DFT results

PET-MAD-S 1.6 (machine-learned potential) gives SnGePb6 [P3m1] a bulk modulus of 35 GPa.
PBEsol predicts that zinc-blende GaSb (+1% (001) biaxial strain) has a volume of 29 Å³ per atom.
WC predicts that Ru3W [Pm-3m] has a density of states within about 0.2 eV of the Fermi level of 0.884 states/eV per atom and a mean Fermi velocity of 4.973 10⁵ m/s.
HSE06 gives alpha-GeSe [Pnma] a theoretical band gap of 1.4 eV. In the lab, it shows a band gap of 1.0 eV (single crystal, optical absorption).
r²SCAN predicts that GaAlLa2 [Amm2] has a formation energy of -0.6 eV per atom.
HSE06 predicts that cubic InN (uniaxial strain ∥ [110]: +1%) has a theoretical band gap of 0.4 eV. Experimentally, unstrained InN (zincblende, F-43m) has a band gap of 0.61 eV (direct).
r²SCAN gives FeCrB8 [P2/m] a formation energy of -0.2 eV per atom.
r²SCAN predicts that CsAsN2 [Fd-3m] (remark: doubtful: two programs disagree under PBEsol) has a volume of 17 Å³ per atom.
PET-MAD-S 1.6 (machine-learned potential) predicts that LiNa5TePo2 [Imm2] has a bulk modulus of 18 GPa.
SevenNet-l3i5 (machine-learned potential) gives MgBe3SeTe3 [R3m] a shear modulus (Hill average) of 16.52 GPa, a Young's modulus (Hill average) of 43.87 GPa, an elastic constant C11 of 64.16 GPa, an elastic constant C12 of 28.77 GPa, an elastic constant C13 of 25.97 GPa and an elastic constant C33 of 97.26 GPa.
PBEsol gives AlBNP [P3m1] (remark: without LO-TO splitting) a highest zone-center phonon of 853 cm⁻¹.
PBEsol gives Au5SiP [P4/mmm] a bulk modulus of 138 GPa.
SevenNet-0 (machine-learned potential) gives Al2Ga2Cd3ZnCa2 [C2] (shear strain of +1.5% between the [001] and [010] directions) a lowest optical phonon at the zone centre (negative if imaginary) of 33.95 cm⁻¹.
r²SCAN predicts that ZrBi2BaO6 [R-3] has a static dielectric constant of 57.
PBEsol predicts that AlGa2As3 [P31m] has a transverse speed of sound in a polycrystal of 2.929 km/s and an elastic Debye temperature of 342.1 K.
LDA gives MoCl6 [R-3] (P = 8 GPa) (remark: without LO-TO splitting) a highest zone-center phonon of 432 cm⁻¹.
r²SCAN predicts that ReZnO3 [R-3] has a lowest optical phonon at the zone centre (negative if imaginary) of 161.3 cm⁻¹.
PET-OMat-S (machine-learned potential) gives AlVZr2N2 [Imm2] a volume of 14 Å³ per atom.
r²SCAN gives ZnCdTe2 [R3m] a volume of 32 Å³ per atom.
PBEsol0 predicts that ZnHg2Cd2S5 [I-4m2] has an elastic constant C33 of 86.85 GPa, an elastic constant C44 of 29.75 GPa, a Poisson's ratio (Hill average) of 0.364, a longitudinal speed of sound in a polycrystal of 4.023 km/s, a transverse speed of sound in a polycrystal of 1.863 km/s and an elastic Debye temperature of 217.9 K.
r²SCAN gives InGaN2 [R3m] a lowest optical phonon at the zone centre (negative if imaginary) of 64.04 cm⁻¹.
r²SCAN gives PdTiGe [P-62m] (remark: without LO-TO splitting) a highest zone-center phonon of 260 cm⁻¹.
PBEsol predicts that PbMgSSe [P4/mmm] (at the lattice parameters of MgCdSSe) has a density of states within about 0.2 eV of the Fermi level of 0.043 states/eV per atom.
SCAN+rVV10 gives Al2S3 [I41md] a volume of 23 Å³ per atom.
AM05 predicts that ZnMgGe [F-43m] has a theoretical band gap of 0.0 eV.
HSE06 predicts that SnBaLi2Te2Se2 [Fmm2] (at the lattice parameters of Li2SrSnTe2Se2) has a theoretical band gap of 1.7 eV.
PBEsol gives AlZnRh2 [Fm-3m] (uniaxial strain ∥ [001]: -1%) a volume of 13 Å³ per atom.
rigid-ion Morse (force field) gives Ba4SiGeO8 [Pmn2_1] (P = 16 GPa) (remark: without LO-TO splitting) a highest zone-center phonon of 1008 cm⁻¹.
BEEF-vdW predicts that Al4In2P3Sb3 [P3m1] ((11-20)-plane biaxial strain: -3%, cell clamped out of plane) has an energy relative to the unstrained cell of 21.76 meV/atom and a mean in-plane stress, positive in tension of -4.506 GPa.
r2SCAN+D3(BJ) gives Li3Cl2At [Imm2] ((001)-plane biaxial strain: +2.4%, cell clamped out of plane) a mean electronic relative permittivity of 2.838 and a long-wavelength refractive index (mean over directions) of 1.685.
SevenNet-0 (machine-learned potential) predicts that Al4SrO7 [C2/c] (uniaxial strain ∥ [010]: -1%) has a volume of 13 Å³ per atom. As measured, unstrained Al4SrO7 (C2/c) has a volume of 13.03 Å³/atom (diffraction).
LC-ωPBE predicts that Tl2SBr3Cl3 [Fmm2] has a shear modulus (Hill average) of 8.16 GPa, a Young's modulus (Hill average) of 20.54 GPa, a highest zone-centre vibration of the computed cell of 327.8 cm⁻¹, a Poisson's ratio (Hill average) of 0.258, a longitudinal speed of sound in a polycrystal of 2.223 km/s and a transverse speed of sound in a polycrystal of 1.269 km/s.